According to GGA-PBE, InSc5N6 [P2/m] (+2% uniaxial strain along [010]) has a lattice parameter along the a axis of 5.549 Å, a b of 3.287 Å, a lattice parameter c of 7.849 Å, a density ρ of 4.913 g cm⁻³, an average nearest-neighbor distance of 2.246 Å and a distance from nitrogen to the closest atom in its first coordination shell of 2.208 Å.
At the GGA-PBE level, NiPtTe2 [P-3m1] (-1.5% uniaxial strain along [1-100]) shows a lattice parameter along the a axis of 4.126 Å, a lattice parameter c of 5.437 Å, a density ρ of 10.42 g cm⁻³, an average nearest-neighbor distance of 2.684 Å, a distance from tellurium to the closest atom in its first coordination shell of 2.672 Å and a distance from tellurium to the furthest atom in its first coordination sphere of 2.805 Å.
According to GGA-PBEsol, Li2SbNbO6 [R-3] (+1.5% uniaxial strain along [0001]) has a lattice parameter along the a axis of 5.125 Å, a lattice parameter c of 13.94 Å, a density ρ of 5.099 g cm⁻³, an average nearest-neighbor distance of 1.973 Å, a distance from lithium to the closest atom in its first coordination shell of 1.970 Å and a distance from lithium to the furthest atom in its first coordination sphere of 1.970 Å.
At the GGA-PBEsol level, MnCr3Se4 [P2/m] (+1.2% uniaxial strain along [100]) shows a lattice parameter along the a axis of 5.966 Å, a b of 3.573 Å, a lattice parameter c of 6.195 Å, a density ρ of 6.625 g cm⁻³, an average nearest-neighbor distance of 2.530 Å and a distance from selenium to the closest atom in its first coordination shell of 2.509 Å.
According to GGA-PBEsol, Ga2AlAs3 [Imm2] (-0.8% biaxial strain in the (001) plane) has a lattice parameter along the a axis of 3.995 Å, a b of 11.98 Å, a lattice parameter c of 5.724 Å, a density ρ of 4.744 g cm⁻³, an average nearest-neighbor distance of 2.454 Å and a distance from aluminum to the closest atom in its first coordination shell of 2.452 Å.
At the r²SCAN level, Ge2SiC [Cm] (+4.5% uniaxial strain along [001]) shows a lattice parameter along the a axis of 11.56 Å, a b of 3.515 Å, a lattice parameter c of 6.551 Å, a density ρ of 4.686 g cm⁻³, an average nearest-neighbor distance of 2.087 Å and a distance from silicon to the closest atom in its first coordination shell of 1.930 Å.
According to GGA-PBEsol, Ga3AsSb2 [Imm2] (+2.4% biaxial strain in the (001) plane) has a lattice parameter along the a axis of 4.333 Å, a b of 12.97 Å, a lattice parameter c of 5.820 Å, a density ρ of 5.355 g cm⁻³, an average nearest-neighbor distance of 2.550 Å and a distance from arsenic to the closest atom in its first coordination shell of 2.488 Å.
At the GGA-PBE level, Pr2Fe7Hg4In12 [Cmmm] shows a lattice parameter along the a axis of 12.38 Å, a b of 20.10 Å and a lattice parameter c of 4.409 Å.
At the GGA-PBEsol level, 24R-silicon carbide (+0.75% biaxial strain in the (0001) plane) shows a lattice parameter along the a axis of 3.104 Å, a lattice parameter c of 60.35 Å, a density ρ of 3.173 g cm⁻³, an average nearest-neighbor distance of 1.892 Å, a distance from silicon to the closest atom in its first coordination shell of 1.890 Å and a distance from silicon to the furthest atom in its first coordination sphere of 1.899 Å. Experiment gives unstrained SiC (21R, R3m) a = 3.073, c = 52.78 Å (300 K). Experiment gives unstrained SiC (hexagonal, P63mc) a density of 3.17 g/cm³ (single crystal).
According to GGA-PBEsol, MoCrCN [P3m1] has a lattice parameter along the a axis of 2.973 Å, a lattice parameter c of 5.690 Å, a density ρ of 6.631 g cm⁻³, an average nearest-neighbor distance of 1.869 Å, a distance from chromium to the closest atom in its first coordination shell of 1.810 Å and a distance from chromium to the furthest atom in its first coordination sphere of 1.887 Å.
At the GGA-PBE level, Al4Fe8Tb [I4/mmm] shows a lattice parameter along the a axis of 8.497 Å and a lattice parameter c of 4.939 Å.
According to PBE+U, MnFeAgO4 [Pnma] has a lattice parameter along the a axis of 9.477 Å, a b of 6.421 Å and a lattice parameter c of 5.441 Å.
According to r²SCAN, Mo3Nb3C4 [P4mm] (+1.6% biaxial strain in the (001) plane) has a lattice parameter along the a axis of 3.183 Å, a lattice parameter c of 12.41 Å, a density ρ of 8.113 g cm⁻³, an average nearest-neighbor distance of 2.089 Å, a distance from niobium to the closest atom in its first coordination shell of 2.105 Å and a distance from niobium to the furthest atom in its first coordination sphere of 2.252 Å.
At the GGA-PBEsol level, ordered Sc0.75Al0.25N [P4/mmm] (-2.4% uniaxial strain along [110]) shows a lattice parameter along the a axis of 3.082 Å, a lattice parameter c of 8.769 Å, a density ρ of 4.345 g cm⁻³, an average nearest-neighbor distance of 2.116 Å, a distance from scandium to the closest atom in its first coordination shell of 2.121 Å and a distance from scandium to the furthest atom in its first coordination sphere of 2.293 Å.
According to GGA-PBEsol, TiNi2Co2Ge [P3m1] (at 5 GPa) has a lattice parameter along the a axis of 3.963 Å, a lattice parameter c of 4.918 Å, a density ρ of 8.831 g cm⁻³, an average nearest-neighbor distance of 2.352 Å and a Ti-site bond length averaged over the 14 nearest neighbours of 2.606 Å.
At the GGA-PBE level, In2Al2PAs2Sb [Pmm2] shows a lattice parameter along the a axis of 4.247 Å, a b of 8.496 Å, a lattice parameter c of 6.010 Å, a density ρ of 4.489 g cm⁻³ and an average nearest-neighbor distance of 2.534 Å.
At the GGA-PBEsol level, Pb7S5Te2 [C2/m] (-1.5% uniaxial strain along [010]) shows a lattice parameter along the a axis of 14.32 Å, a b of 4.224 Å, a lattice parameter c of 12.85 Å, a density ρ of 8.011 g cm⁻³, an average nearest-neighbor distance of 2.965 Å and a distance from sulfur to the closest atom in its first coordination shell of 2.916 Å.
According to r2SCAN+D3(BJ), PbHgS2 [R3m] (at 3 GPa) has a lattice parameter along the a axis of 3.902 Å, a lattice parameter c of 20.44 Å, a density ρ of 8.723 g cm⁻³, an average nearest-neighbor distance of 2.772 Å, a distance from sulfur to the closest atom in its first coordination shell of 2.710 Å and a distance from sulfur to the furthest atom in its first coordination sphere of 2.930 Å.
At the r²SCAN level, ordered CaI0.25Br1.75 [Cm] shows a lattice parameter along the a axis of 13.33 Å, a b of 8.752 Å, a lattice parameter c of 9.554 Å, a density ρ of 3.431 g cm⁻³, an average nearest-neighbor distance of 2.915 Å and a conventional-cell β of 132.7 degrees.
According to GGA-PBE, KFe2As2 [I4/mmm] (-4.5% uniaxial strain along [110]) has a lattice parameter along the a axis of 3.650 Å, a lattice parameter c of 14.67 Å, a density ρ of 5.116 g cm⁻³, an average nearest-neighbor distance of 2.545 Å, a distance from potassium to the closest atom in its first coordination shell of 3.335 Å and a distance from potassium to the furthest atom in its first coordination sphere of 4.096 Å. In experiments on unstrained KFe2As2 (I4/mmm), a = 3.842 Å.
According to r²SCAN, CuPbK2Cl6 [Fm-3m] (at 1.5 GPa) has a lattice parameter along the a axis of 10.18 Å, a density ρ of 3.532 g cm⁻³, an average nearest-neighbor distance of 2.664 Å, a distance from copper to the closest atom in its first coordination shell of 2.389 Å, a distance from copper to the furthest atom in its first coordination sphere of 2.389 Å and a dilatation ΔV/V of -4.005 %.
According to GGA-PBEsol, In2BSbAs2 [Imm2] (-2.25% biaxial strain in the (001) plane) has a lattice parameter along the a axis of 3.959 Å, a b of 11.83 Å, a lattice parameter c of 6.059 Å, a density ρ of 5.992 g cm⁻³, an average nearest-neighbor distance of 2.289 Å and a distance from boron to the closest atom in its first coordination shell of 2.062 Å.
At the GGA-PBEsol level, Al3CuCo [P3m1] (-1% biaxial strain in the (11-20) plane) shows a lattice parameter along the a axis of 4.015 Å, a lattice parameter c of 4.847 Å, a density ρ of 4.952 g cm⁻³, an average nearest-neighbor distance of 2.388 Å, a distance from aluminum to the closest atom in its first coordination shell of 2.356 Å and a distance from aluminum to the furthest atom in its first coordination sphere of 3.066 Å.
At the r²SCAN level, InAu3Pd [P3m1] shows a lattice parameter along the a axis of 4.492 Å, a lattice parameter c of 5.659 Å, a density ρ of 13.64 g cm⁻³ and an average nearest-neighbor distance of 2.700 Å.